HSE gives MgCd2Zn2S5 (Imm2) (+1% equibiaxial strain in (001)) a theoretical smallest direct gap of 2.759 eV, an energy relative to the unstrained cell of 0.920 meV/atom and a mean in-plane stress, positive in tension of 0.645 GPa. DD-r²SCANH+SOC gives Lu3CuO6 (P-1) (+3% uniaxial strain along [100], other dimensions held) a theoretical smallest direct gap of 2.743 eV. RS-DDH gives molybdenum ditelluride (P-6m2) (under biaxial strain of +3% in the (0001) plane, other dimensions fixed) a theoretical smallest direct gap of 1.170 eV. In the lab, unstrained MoTe2 (P63/mmc) shows a smallest direct gap of 1.03 eV (room-temperature photoluminescence). r²SCAN gives CsLaS2 (P63/mmc) (in the CsTbS2 lattice) a theoretical smallest direct gap of 2.713 eV. PBEsol+D3(BJ) predicts that In2AlSb3 (P3m1) has a theoretical smallest direct gap of 0.336 eV. HSE12s predicts that AlBAs2 (P-4m2) (-3% equibiaxial strain in (100)) has a theoretical smallest direct gap of 0.679 eV. rMS-RPBEl predicts that barium aluminum niobate (Fm-3m) (uniaxial [111] strain of +1.2%) has a theoretical smallest direct gap of 3.200 eV. N12-SX gives PbCdSSe (C2/m) a theoretical smallest direct gap of 1.667 eV.